First-principles data

At the r²SCAN level, Nd2EuVSe6 [P21212] (remark: 4f moments left out; the magnetic order is undecided) shows a net magnetic moment of 0.80 μB per atom.
According to r²SCAN, B6 C8 Mg3 [C2/c] has a volume of 9.4 Å³ per atom.
At the r2SCAN+U+rVV10 level, O7 Ti1 W2 [P-1] shows a volume of 11.3 Å³ per atom.
According to r2SCAN+rVV10, Mo1 O5 Sn1 [Cc] has a calculated least direct gap of 1.68 eV.
According to PBEsol+DMFT at 600 K with a fixed double counting, paramagnetic, Pd6 S6 Se2 V1 [R3] (double counting: fixed, bands: pbesol, kelvin: 600) has a paramagnet's gap by DMFT of 0.0 eV, a mass enhancement by DMFT of 1.83, an electronic heat capacity coefficient γ by DMFT, per formula unit of 56.2 mJ/(mol K²), a paramagnet's largest lasting local moment along one axis by DMFT of 1.20 μB and a largest instantaneous local moment along one axis by DMFT of 1.98 μB.
At the r²SCAN level, Ni4 Pd6 Te1 [P4/mmm] shows a formation energy of -0.02 eV per atom.
According to r2SCAN+U, Er2Mn2O7 pyrochlore (remark: 4f moments left out) has a largest atomic moment of 2.70 μB, a magnetisation of 0.59 T and a lead of parallel spins over the best other order of 5 meV per magnetic atom. In experiments on it, the saturation moment per atom is 1.718 μB (polycrystal, 2 K, magnetisation to 7 T).
According to r2SCAN+rVV10, GaNbMoO7 [P-1] has a density of 5.53 g/cm³, an energy above competing phases of 25 meV/atom and a cohesive energy of 5.96 eV/atom.
According to r2SCAN+rVV10, Mn2 S5 Sc2 [P2/m] has a net magnetic moment of 0.00 μB per atom.
At the r²SCAN level, Cr2 Se1 Te1 [P-6m2] shows a bulk modulus of 74 GPa.
At the r²SCAN level, Ag2 Ca1 Hf1 O4 [P2] shows a density of 6.75 g/cm³, an energy above competing phases of 22 meV/atom and a cohesive energy of 5.51 eV/atom.
According to HSE06+D3, (C2H5ON)(As4O6) [P-1] has a volume of 13.7 Å³ per atom.
According to r2SCAN+U, CaCuCoF7 [Imma] has a largest altermagnetic splitting of 0.42 eV, a mean altermagnetic splitting of 0.104 eV and a lead of the best altermagnetic order over the best other of 1.1 meV per magnetic atom.
According to HSE06, SrBr2 [Pnma] has a calculated band gap of 5.64 eV.
At the r2SCAN+rVV10 level, scandium sesquitelluride [Pnma] shows a net magnetic moment of 0.00 μB per atom.
At the r²SCAN level, C1 K3 Na1 O3 S1 Se1 [P3m1] shows a volume of 22.1 Å³ per atom.
According to r²SCAN, Mn1 Pd8 [C2/m] has a shear modulus of 62 GPa and a Young's modulus of 167 GPa.
According to r²SCAN, Ca2 O5 Ru1 [P-1] has a formation energy of -2.12 eV per atom.
At the r2SCAN+rVV10 level, In2SbSe5 [C2/m] shows a calculated least direct gap of 0.60 eV.
According to r2SCAN+rVV10, F2 N1 Nb1 [Pbca] has a formation energy of -2.47 eV per atom.
According to r²SCAN, β-Ti2Se has a bulk modulus of 136 GPa.
At the r2SCAN+DMFT at 600 K with a fixed double counting level, Al9 Ba1 Fe2 [P6/mmm] (double counting: fixed, bands: r2scan, kelvin: 600) shows a magnetic ions' share of the states at the poorer edge of the gap by DMFT, taken as 0 if there is no gap or a wide band sets it of 0.00 %.
At the r²SCAN level, In2 N4 Zn3 [R-3m] shows a volume of 14.2 Å³ per atom.
According to r²SCAN, As4 Ba2 Nb2 Sr1 [P21/c] has a formation energy of -0.99 eV per atom.
At the HSE06 level, Ga7 Te10 [R32] shows a calculated band gap of 1.59 eV.
According to r2SCAN+rVV10, Mn1 Mo1 Ru6 [P-6m2] has a largest atomic moment of 3.22 μB, a magnetisation of 0.14 T, a size of the spin polarisation at Fermi level of 5 % and a lead of parallel spins over the best other order of 15 meV per magnetic atom.
At the HSE06 level, Al2 As4 Ga2 S1 Zn1 [R3m] shows a calculated least direct gap of 1.67 eV, a density of 4.37 g/cm³ and an energy above competing phases of 6 meV/atom.
At the PBEsol level, Ni2Pd6Te [I4/mmm] shows a density of 11.04 g/cm³ and a states at Fermi level of 1.24 per eV per atom.
At the r2SCAN+U level, MgMo3O6 [C2] shows a calculated band gap of 0.44 eV.
At the r2SCAN+rVV10 level, the (110) face of Au1 Cs1 Pb2 Rb2 Sn2 [Pmmn] shows an ionization potential of 2.40 eV.
At the r²SCAN level, Bi1 Na1 Zn1 [P4/nmm] shows a volume of 25.9 Å³ per atom.
At the r2SCAN+U level, Nb2 O4 Ti1 [Pm] shows a volume of 11.9 Å³ per atom.